Compound; Space group; experimental value; Functional; Remark; Result
Nb3Br8; R-3m; volume 25.64 Å³/atom (diffraction); rev-vdW-DF2; -; volume 26 Å³/atom
monoclinic strontium chromate; -; band gap 2.44 eV (powder, UV-visible diffuse reflectance); PBE0; -; calculated band gap 5.2 eV
B1 barium monoxide; -; highest zone-centre phonon 146 cm⁻¹ (infrared TO mode); vdW-DF2; without LO-TO splitting; highest zone-center phonon frequency 114 cm-1
goslarite (ZnSO4·7H2O); -; -; r2SCAN0; -; calculated band gap 8.0 eV
melonite (nickel ditelluride); -; formation enthalpy -21 kcal/mol (298 K); OFR2; -; formation energy -0.3 eV/atom
trigonal strontium digermanide; -; a = 4.104, c = 5.165 Å (diffraction); r2SCAN; -; "lattice constant a 4.124 Å; lattice constant c 5.166 Å"
LiBH4; Pnma; formation enthalpy -190.8 kJ/mol (298 K); HSE06; -; formation energy -0.4 eV/atom
UO2; Fm-3m; a = 5.47 Å (cubic); optB86b-vdW; -; lattice constant a 5.394 Å
FeGe3K2Se8; P21, No. 4; -; r2SCAN+D3; D3 may have made this false; formation energy -0.7 eV/atom
TlAsSe2; P21/c; -; HSE06+D3; -; calculated least direct gap 1.34 eV
Nd3Te4; I-43d, No. 220; -; r2SCAN+D3; -; formation energy -1.7 eV/atom
inverse spinel magnesium indium sulfide; Imma, No. 74; -; r2SCAN+D3; -; formation energy -1.1 eV/atom
molybdenum oxydichloride (MoOCl2); C2/m, No. 12; -; revPBE+D3; -; net magnetic moment 0.0 μB/atom
KLuW2O8; C2/c; a = 10.576, b = 10.214, c = 7.487 Å (single crystal, single-crystal X-ray diffraction, on the paper's own axes); rev-vdW-DF2; -; "lattice constant a 10.664 Å; lattice constant b 10.276 Å; lattice constant c 7.495 Å; cell angle β 130.81 degrees"
rock-salt lead(II) selenide; -; bulk modulus 54 GPa (clausthalite); r2SCANh; -; bulk modulus 53 GPa
rutile MgF2; P42/mnm; -; r2SCAN+D4; the highest polar mode's; TO phonon at Γ 467 cm⁻¹